When a (11-2)-oriented surface of YSc3B4O12 (space group P-1) (terminated by 4 O over YSc3B4O4) is calculated with r²SCAN, the occupied surface-state energy relative to the VBM is 0.53 eV and the directionally averaged tensile surface stress is 1.3 N/m.

We ran r2SCAN with HSE06 band edges on Zr incorporated on the La sublattice (ZrLa) in CuLa3SiS7 (space group P63) (remark: further charges may be stable) and found that its full width at half maximum of the emission band at room temperature for hole capture at charge 0 is 0.33 eV.

We ran HSE06 on a (110)-oriented surface of MgSO4 (space group Cmcm) (terminated by half a layer of Mg over O, from the bulk band edges) and found that its electron affinity is 0.7 eV.

When the (101) surface of CuGaGeTe4 (space group I-4) (ending in Te over Ge, from the bulk band edges) is calculated with r2SCAN+rVV10, the electron affinity is 5.0 eV.

When a (110)-oriented surface of thulium antimonide (TmSb) (space group Fm-3m) (terminated by TmSb over TmSb) is calculated with r2SCAN+rVV10, the WF is 4.1 eV.

When Be on B's site next to C on N's site in BN (space group F-43m) is calculated with HSE06, the (0/−1) CTL above the VBM is 1.45 eV, the (0/−1) CTL below the CBM is 4.35 eV, the (−1/−2) CTL above the VBM is 3.27 eV and the (−1/−2) CTL below the CBM is 2.53 eV.

In experiments on BaMg2Si2 (I4/mmm), the volume is 23.98 Å³/atom (diffraction). When barium magnesium silicide (BaMg2Si2) (space group I4/mmm) is calculated with r²SCAN, the V/N is 24 Å3/atom.

We ran r2SCAN+rVV10 with HSE06 band edges on antisite Mg on the In sublattice (MgIn) in lithium magnesium indium selenide (LiMg2InSe4) (space group Pmn21) (under the most favorable growth conditions for the defect) (remark: further charges may be stable) and found that its formation energy E_f of the defect with charge +1 for a Fermi level at the top of the valence band is 1.35 eV, its formation energy E_f of the defect with charge 0 for a Fermi level at the top of the valence band is 1.09 eV and its formation energy E_f of the defect with charge -1 for a Fermi level at the top of the valence band is 1.92 eV.

When Mg incorporated on the Na sublattice (MgNa) in pectolite (NaCa2Si3O9H) (under the most favorable growth conditions for the defect) is calculated with r2SCAN with HSE06 band edges (remark: further charges may be stable), the ΔH_f (E_F = E_VBM + E_g/2) is 1.56 eV.

We ran HSE06 on UBrClF (space group R3m) and found that its computed monolayer band gap is 2.87 eV.

We ran r²SCAN on the (11-1) surface of Cs3PuO4(OH)2·3H2O (space group C2/c) (ending in H over 2 Cs) and found that its vertical relaxation of surface hydrogen (negative towards the centre of the slab) is 0.02 Å.

We ran r2SCAN+U on a (111)-oriented surface of magnesium vanadium oxide (MgVO3) (space group Cmcm) (terminated by O over O and MgV) and found that its specific surface energy is 0.8 J/m2.